First-principles data

Formula & Symmetry & System & Method & Volume [Å³/atom] & measured \\
\hline
BaHfN2 & No. 129 & - & optB88-vdW & 17.9 & - \\
copper(II) oxide & No. 225 & - & vdW-DF3-opt1 & 9.2 & CuO (C2/c): volume = 10.13 Å³/atom (diffraction) \\
MgYCu2Ga2 & No. 164 & - & rev-vdW-DF2 & 17.4 & - \\
BaMgAsBr & P4/nmm & - & PET-OMAD-S (machine-learned potential) & 28.5 & - \\
W3Si4 & No. 139 & - & optPBE-vdW & 14.2 & - \\
Ca3AlO & No. 221 & - & DFT-r2SCAN & 22.5 & - \\
GeSb2Se2Te2 & R-3m & +1% biaxial strain in the (10-10) plane & DFT-r2SCAN & 27.7 & - \\
ordered Mg0.5Zn0.5O & No. 115 & (001) in-plane biaxial strain of -1.5% & DFT (LDA) & 11.4 & - \\
LaAlWO6 & No. 149 & - & PET-OMAD-S+D3(BJ) (machine-learned potential) & 12.9 & - \\
ordered Hf2.5Ti0.5MoGa2 & No. 8 & - & DFT-PBEsol & 17.3 & - \\
Ge5Si & No. 119 & - & PET-OMAD-S (machine-learned potential) & 22.2 & - \\
CuSn2 & No. 225 & - & DFT-r2SCAN & 22.1 & - \\
NaCdPSe4 & I-4 & - & vdW-DF3-opt2 & 29.9 & - \\
BaPtAu4 & No. 65 & at 1 GPa & DFT-PBEsol & 20.6 & - \\
Ag3SF & No. 146 & - & PBEsol+D3 & 17.4 & - \\
Hf3TaN4 & No. 187 & - & DFT-HSE06 & 11.3 & - \\
RuRh2Pt & I-4m2 & - & DFT-r2SCAN & 14.0 & - \\
YSn3Sb4 & Pm-3m & - & AM05 & 29.3 & - \\
Mg2Zn3Al & No. 166 & (0001) in-plane biaxial strain of -1.6% & N12 & 16.5 & - \\
TaVGa2 & No. 38 & (001) in-plane biaxial strain of -0.8% & r²SCAN+SOC & 15.2 & - \\
ZrMoS4 & No. 6 & - & rVV10 & 20.3 & - \\
Zn5S2SeTe2 & R3m & - & DFT-r2SCAN & 23.7 & - \\
ZrPdSi & No. 189 & - & DFT-r2SCAN & 16.5 & - \\
Ag2In & No. 15 & - & r²SCAN+rVV10 & 18.5 & - \\
SmSb2O4Br & No. 123 & - & DFT-PBEsol & 16.2 & - \\
NiPdIn4 & No. 123 & - & DFT-HSE06 & 20.7 & - \\
Y2Ga2AlAs5 & R3m & - & DFT-HSE06 & 27.0 & - \\
MgCd2S3 & P3m1 & +1.2% biaxial strain in the (0001) plane & DFT-PBEsol & 24.3 & - \\
Ba2IrBiO6 & P-1 & - & SevenNet-l3i5 (machine-learned potential) & 15.8 & - \\
HfTiMoPt & P4mm & - & DFT (LDA) & 16.1 & - \\
RbCdIrI4Cl2 & C2 & - & DFT-PBEsol & 36.3 & - \\
MoCu & No. 123 & - & DFT-r2SCAN & 13.6 & - \\